Crystal & Symmetry & Functional & Formation energy [eV per atom] & measured \\
\hline
B2 RuTi & Pm-3m & optB88-vdW & -0.79 & formation enthalpy = -154 kJ/mol (calorimetry) \\